Simulation summary

Compound; Space group; System; experiment; Method; Remark; Result
SrPdAgSi2(100) surface; I-4m2; film 6.5 angstroms in thickness; -; HSE06 hybrid DFT; -; density of states within about 0.2 eV of the Fermi level 0.430 states/eV per atom
LuAuSi(11-20) surface; P-6m2; film 8.5 angstroms in thickness; -; r2SCAN meta-GGA; -; surface energy 1.55 J/m²
PtAu3; -; (110) film, about 8 Å thick ({100} on the underlying cubic axes), with Cu for the outermost Au; -; r2SCAN meta-GGA; -; density of states within about 0.2 eV of the Fermi level 0.439 states/eV per atom
AsSCl; P3m1; -; -; PBEsol+D3; -; volume 21.1 Å³ per atom
MgScZr2(110) surface; P4mm; film 8.9 angstroms in thickness; -; r2SCAN meta-GGA; -; "mean distance to the nearest neighbour 3.052 Å; distance between the film's outermost nuclei 6.964 Å; shortest distance between two atoms 2.959 Å"
La6Ir2PtNi; R3; -; -; rev-vdW-DF2; -; density of states within about 0.4 eV of the Fermi level 0.742 states/eV per atom
Ag2SnSiTe4; Fmm2; neutral point defect Sn_i, 32-atom simulation cell; -; DFT (PBEsol); -; density of states within about 0.4 eV of the Fermi level 0.152 states/eV per atom
YNiIn2; Cmcm; -; a = 4.315, b = 10.42, c = 7.3 Å (diffraction, on the paper's own axes); r2SCAN meta-GGA; -; "lattice constant a 4.304 Å; lattice constant b 10.46 Å; lattice constant c 7.315 Å; density 7.605 g/cm³; mean distance to the nearest neighbour 2.723 Å; mean distance from Y to its 13 nearest neighbours 3.255 Å"
2H-CuAlO2; P6_3/mmc; -; "a = 2.863, c = 11.314 Å (delafossite, 2H); CuAlO2 (rhombohedral, R-3m): density = 5.104 g/cm³ (X-ray)"; HSE06 hybrid DFT; -; "lattice constant a 2.855 Å; lattice constant c 11.29 Å; density 5.108 g/cm³; mean distance to the nearest neighbour 1.873 Å; shortest distance between two atoms 1.861 Å"
TaNbIn; I4mm; -; -; HSE06 hybrid DFT; -; density of states within about 0.4 eV of the Fermi level 0.579 states/eV per atom
AuAg4; I4/mmm; -; -; r2SCAN meta-GGA; -; density of states within about 0.2 eV of the Fermi level 0.239 states/eV per atom
ilmenite LiNbO3; -; -; LiNbO3 (R3c): shear modulus = 68 GPa, Young's modulus = 170 GPa; SevenNet-0 (machine-learned potential); -; "shear modulus (Hill average) 31.10 GPa; Young's modulus (Hill average) 82.08 GPa; elastic constant C11 158.8 GPa; elastic constant C12 78.15 GPa; elastic constant C13 27.68 GPa; elastic constant C33 119.4 GPa"
Hf3MoS4Te2Se2; Cm; -; -; PET-MAD-S 1.6 (machine-learned potential); -; "transverse speed of sound in a polycrystal 1.825 km/s; elastic Debye temperature 208.3 K"
Li2ScMnS4; P2/m; point defect Cd_Sc, 1 out of 4; -; DFT (PBEsol); -; substitution energy 4.27 eV
PbCd2Hg2Se5; P1; neutral point defect Hg_Se (next to 3 Cd and 1 Hg), 30-atom simulation cell, with respect to the elemental phases; -; PET-MAD-S 1.6 (machine-learned potential); -; defect formation energy 2.34 eV
NaSr2LaS4; P2/m; neutral point defect V_S (next to 1 La, 2 Na and 3 Sr), 32-atom simulation cell, with respect to the elemental phases; -; HSE06 hybrid DFT; doubtful: it includes the strain energy of another functional's geometry; defect formation energy 4.66 eV
LiZnCl3; Cmc2_1; point defect Cu_Zn, 1 out of 6; -; r²SCAN+D4; doubtful: it includes the strain energy of another functional's geometry; substitution energy 2.41 eV
PdAu14In; Amm2; neutral point defect V_Au (site 4 of 7), 32-atom simulation cell; -; r²SCAN+D3(BJ)-ATM+SOC; -; density of states within about 0.4 eV of the Fermi level 0.288 states/eV per atom
RbAg3Te2(110) surface; C2/m; film 4.3 angstroms in thickness; -; HISS+SOC; -; ionization potential 4.99 eV
Zn4S3Te; P-4m2; Cd substituting for Zn (next to 4 S), 1 in 16; -; r2SCAN meta-GGA; -; "calculated widest gap near the Fermi level 1.563 eV; calculated gap between filled and empty levels 1.563 eV"
K2NiO2; -; slab cut parallel to the (110) plane, ~11 Å thick, outermost Ni replaced by Co; -; N12-SX; -; electron affinity 1.51 eV
Zr2IrCo; Cmcm; -; -; r2SCAN meta-GGA; -; bulk modulus 174 GPa
Ba3ScTi2O9; P-3m1; neutral point defect V_Ba (site 1 of 2), 30-atom simulation cell; -; HSE06 hybrid DFT; doubtful; "spin polarisation near the Fermi level 71.55 %; net spin moment of the cell 2 μB"
GdPt2Si2(100) surface; P4/nmm; film 4.2 angstroms in thickness; -; HSE06 hybrid DFT; -; calculated band gap 0.00 eV
Pd3Au12In; P4/mmm; neutral point defect In_Pd (site 1 of 2), 32-atom simulation cell, with respect to the elemental phases; -; DFT (PBEsol); -; defect formation energy -0.17 eV
Hf4C2AsTe; P-6m2; -; -; rev-vdW-DF2; -; calculated band gap 0.00 eV
RhCu5(110) surface; P4/mmm; film 11.0 angstroms in thickness; -; HSE06 hybrid DFT; -; density of states within about 0.2 eV of the Fermi level 0.389 states/eV per atom
VPd3; -; slab cut parallel to the (111) plane, ~11 Å thick, outermost Pd replaced by Ni; -; r2SCAN meta-GGA; doubtful: the cell isn't fully relaxed; net moment 0.25 μB per atom
Pt2AgS3; P-3m1; neutral point defect S_Pt (6-fold site), 36-atom simulation cell, with respect to the elemental phases; -; rev-vdW-DF2; doubtful: it includes the strain energy of another functional's geometry; defect formation energy 1.45 eV
Mg2Pt4Pd2B(101) surface; I4/mmm; film 4.6 angstroms in thickness; -; v2-sregTM; -; calculated band gap 0.00 eV
Mg4In3Ga; P4/mmm; (110) surface, 6.8 Å film; -; DFT-LDA; -; calculated band gap 0.00 eV
Sc3CoRh2Pt6; C2/m; -; -; HISS; -; calculated band gap 0.00 eV